We ran r²SCAN on Sc2In3AlN6 (C2/m) and found that its mean atomic volume is 11.5 Å³/atom.
When PdNiGa (P4/nmm) is calculated with PET-OMat-S (machine-learned potential), the mean atomic volume is 13.8 Å³/atom.
We ran TM on antiperovskite Sc3InN (Pm-3m) and found that its mean atomic volume is 17.6 Å³/atom. In experiments on it, the volume is 17.60 Å³/atom (diffraction).
When VNb2TaC4 (Pmm2) is calculated with r²SCAN, the mean atomic volume is 10.7 Å³/atom.
We ran PBEsol on ordered InP0.4Sb0.6 (Imm2) and found that its mean atomic volume is 30.6 Å³/atom.
We ran HSE06 on InGaAlSb3 (Cc) and found that its mean atomic volume is 31.0 Å³/atom.
When Sr2OIBr (Ima2) is calculated with r2SCANh, the mean atomic volume is 30.2 Å³/atom.
When NbPtZn (P-6m2) is calculated with PET-MAD-S 1.6 (machine-learned potential), the mean atomic volume is 15.5 Å³/atom.
We ran PET-OMAD-S (machine-learned potential) on cotunnite-type PbBr2 (Pnma) and found that its mean atomic volume is 30.0 Å³/atom. In experiments on it, the volume is 30.32 Å³/atom (diffraction).
We ran r2SCAN+rVV10 on Ti4Mo (I4/m) and found that its mean atomic volume is 16.7 Å³/atom.
When Fr2BaCl4 (I4/mmm) is calculated with r2SCAN+SOC, the mean atomic volume is 45.3 Å³/atom.
We ran HISS on Ti4AlBi (C2/m) and found that its mean atomic volume is 17.5 Å³/atom.
We ran LDA on Zn2AlNO2 (Cmc21) and found that its mean atomic volume is 10.9 Å³/atom.
We ran rev-vdW-DF2 on Tl2HfCl2Br4 (C2/m) and found that its mean atomic volume is 30.5 Å³/atom.
We ran LDA on SrBa2PbTeSe3 (Pm) and found that its mean atomic volume is 32.6 Å³/atom.
We ran r²SCAN on ordered Cd0.25Zn0.75Te0.25S0.25Se0.5 (Amm2) and found that its mean atomic volume is 24.8 Å³/atom.
When ordered Cd0.75Zn0.25S0.75Te0.25 (P3m1) ((0001) plane strained biaxially by -3%) is calculated with r2SCAN+D4, the mean atomic volume is 24.9 Å³/atom.
We ran LDA on Sr2CAs2ClBr (Cm) and found that its mean atomic volume is 27.3 Å³/atom.
When stannite copper zinc germanium selenide ((001) plane strained biaxially by -1%) is calculated with LDA, the mean atomic volume is 20.6 Å³/atom. In the lab, unstrained Cu2ZnGeSe4 (I-42m) shows a volume of 21.73 Å³/atom (diffraction).
When TaNb2W3 (Amm2) is calculated with MS-PBEl, the mean atomic volume is 16.6 Å³/atom.
When Pt3ZnGa2 (P4/mmm) is calculated with MACE-MPA-0 (machine-learned potential), the mean atomic volume is 15.0 Å³/atom.
When AlB2-type scandium diboride is calculated with r2SCAN+D3(BJ), the mean atomic volume is 9.9 Å³/atom. Experiment gives it a volume of 10.08 Å³/atom (diffraction).
When La3AgAl3Ge2 (P-62m) is calculated with HSE06, the mean atomic volume is 23.3 Å³/atom.
When BaRaCaSeO6 (F-43m) is calculated with r2SCAN+D3(BJ), the mean atomic volume is 14.0 Å³/atom.